First-principles data

When BaIrO2 (Cmcm) (-1% biaxial strain parallel to (010)) is calculated with r2SCAN+SOC, the DOS near EF (about ±0.2 eV) is 0.392 states/eV per atom, the strain-induced change in total energy is 1.879 meV per atom and the average in-plane stress (tensile positive) is -1.834 GPa.
When ZrRu3N4 (Cmmm) is calculated with optB86b-vdW, the DOS near EF (about ±0.2 eV) is 0.967 states/eV per atom.
We ran PBEsol on Co2B (I4/mcm) (+1% uniaxial deformation along [110], cell otherwise fixed) and found that its DOS near EF (about ±0.2 eV) is 1.069 states/eV per atom, its degree of spin polarisation around EF is -49.82 %, its maximum local spin moment is 0.982 μB, its strain-induced change in total energy is 1.252 meV per atom and its uniaxial stress (tension positive) is 4.452 GPa. As measured, unstrained Co2B (tetragonal CuAl2-type, I4/mcm) has an ordered moment of 0.8 μB (for Co).
We ran mBEEF on Cr2Hf2C3 (C2/m) and found that its DOS near EF (about ±0.2 eV) is 0.580 states/eV per atom.